Simulation summary

| formula | space group | case | functional | computed band gap [eV] | experiment |
|---|---|---|---|---|---|
| K2TiF6 | P-3m1 | +4.5% shear strain between [11-20] and [1-100] | HSEsol | 7.1 | - |
| TlScTe2 | No. 166 | - | r2SCAN | 0.4 | - |
| HfGeSi2O8 | No. 3 | - | PBEsol | 3.7 | - |
| In3GaSe3S | P3m1 | - | B3LYP | 1.6 | - |
| BAlP2 | No. 115 | sheared by +1.5% between the [110] and [001] axes | HSE06@PBE | 1.3 | - |
| BaSrTi2O6 | Fm-3m | - | PBEsol | 1.8 | Ba0.5Sr0.5TiO3 (alloy, Pm-3m): optical gap 3.2 eV (film, spin-coated at 8000 rpm on Si, annealed at 850 C, Tauc plot from reflectance) |
| In2AlSbAs2 | No. 156 | (0001) plane strained biaxially by +1.6% | PBE | 0.0 | - |
| LuYAl2O6 | P-3m1 | - | HSE06@PBE | 5.3 | - |
| ordered Zr0.5Ti0.5SeS | No. 156 | (0001) plane strained biaxially by +1% | PBE+D3(BJ) | 0.0 | - |
| AgCo3 | Pm-3m | - | PBE | 0.0 | - |
| W2MoSi6 | No. 69 | - | PBE | 0.0 | - |
| KHAs2O6 | No. 14 | - | HSE06@PBE | 4.6 | - |
| ordered VW0.5Mo0.5S4 | No. 187 | (0001) plane strained biaxially by -2% | PBE+D3(BJ) | 0.0 | - |
| Bi4Sb2Te9 | No. 12 | uniaxial [010] strain of -1.5% | r²SCAN+D4 | 0.3 | - |
| Al2Pt | No. 140 | in the unit cell of Al2Cu | PBEsol | 0.0 | unstrained Al2Pt (Fm-3m): band gap 0 eV (a metal, no gap) |
| ZnSnPAs | No. 24 | (001) plane strained biaxially by -2% | PBE | 0.2 | - |
| corundum-type In2O3 | R-3c | - | LDA | 1.1 | optical gap 3.7 eV (corundum (α)) |
| CoPd2Au2Cu | No. 6 | ε_biax = +2% in the (001) plane, all other strains zero | PBEsol | 0.0 | - |
| ordered YIn0.5Ga0.5O3 | No. 164 | - | GW (G0W0 from PBE) | 2.2 | - |
| ordered Hf0.5Ti0.5SiO4 | No. 47 | (010) plane strained biaxially by -1.5% | PBEsol | 1.5 | - |
| La2YSc3O9 | P3m1 | - | HSE06 | 4.6 | - |
| MnFePtNi5 | Immm | - | PBEsol | 0.0 | - |
| BaCO3 | No. 194 | - | TASK | 5.4 | - |
| ordered WS1.5Te0.5 | No. 26 | uniaxial [100] strain of -3.6% | r²SCAN+rVV10 | 0.9 | - |
| 6R-CaSi2 | - | initial symmetry R-3m, configuration 2 | PBE | 0.0 | band gap 0 eV (6-layer polytype, metallic, no gap) |
| cubic perovskite YAlO3 | No. 221 | - | PBE | 2.9 | - |
| Hf2TiS3Se3 | - | ultrathin sheet | PBEsol | 0.1 | - |
| ordered GeS0.25Se0.75 | No. 6 | (001) plane strained biaxially by -1% | PBE0 | 1.8 | GeS0.25Se0.75 (alloy, Pnma): band gap 1.27 eV (nanostructure, diffuse reflectance) |
| CsSrBr3 | No. 1 | at a pressure of 1 GPa | r2SCAN | 4.8 | - |
| SnSi3O8 | C2 | at 5 GPa | PBEsol | 3.2 | - |
| w-BN | No. 186 | sheared by +3.38% between the [1-100] and [11-20] axes | HSE06 | 6.5 | unstrained BN (phase not stated): band gap 5.8 eV (298 K) |
| ordered Hg0.5Zn0.5S | No. 156 | (0001) plane strained biaxially by -0.8% | PBE0@PBE | 1.9 | - |